First-principles data

Fr2TeAt6 in Fm-3m
functional: r²SCAN+rVV10, harmonic
min. optical phonon freq. at Γ (DFT-r2SCAN, neg. if imag.): 16 cm⁻¹
largest vibrational wavenumber at the Brillouin-zone centre (r2SCAN, LO shift omitted): 142 cm⁻¹
DFT (r2SCAN) frequency of the lowest-lying period-doubling lattice mode (imaginary taken as negative): 16 cm⁻¹
largest imaginary phonon frequency (r2SCAN, given as negative, 0 if none): 0 cm⁻¹
highest lattice vibrational frequency from the r2SCAN meta-GGA: 156 cm⁻¹
mode-averaged phonon frequency ω_avg from the r2SCAN meta-GGA: 52 cm⁻¹

NaNiF₄ in Cmc2₁
functional: DFT-HSE06
V/N: 12.3 A^3/atom

Ca2NiO2Cl2 in I4/mmm
functional: r²SCAN+U+rVV10
maximum atomic magnetic moment μ_max: 1.60 μB
net magnetization: 0.00 T
energy by which FM order is favored over the best competing order: -126 meV per magnetic atom

MnTe (manganese monotelluride) in F4̄3m
functional: DFT-r2SCAN
V/N: 31.4 A^3/atom
experiment: MnTe (P63/mmc): volume = 25.20 Å³/atom (diffraction)